Within DFT-PBE, sodium trititanate [P2_1/m] is found to have an E_f of -2.77 eV per atom. As measured, it has a formation enthalpy of -3482 kJ/mol (298 K, Kubaschewski's thermochemical tables).

rock-salt yttrium monosulfide [Fm-3m] was studied in optB86b-vdW, where its E_f equals -2.17 eV per atom.

Within BLYP, barium bismuth indium selenide (Ba2BiInSe5) [Cmc2_1] is found to have an E_f of -1.25 eV per atom.

ferroelectric tin thiohypodiphosphate was studied in r²SCAN0 (remark: it relaxed far from the starting structure), where its E_f equals -0.42 eV per atom.

Within MS2, PdGa [P213] is found to have an E_f of -0.71 eV per atom. Measurements on it find a formation enthalpy of -143.2 kJ/mol (powder, direct synthesis calorimetry).

Within SCAN, reedmergnerite (NaSi3BO8) is found to have an E_f of -2.88 eV per atom.

Within r²SCAN-L, niobium pentafluoride [C2/m] is found to have an E_f of -3.20 eV per atom. In the lab, it shows a formation enthalpy of -1814 kJ/mol (MoF5 type).

barium thulium copper oxide (BaTm2CuO5) [Pnma] was studied in BLYP, where its E_f equals -2.84 eV per atom.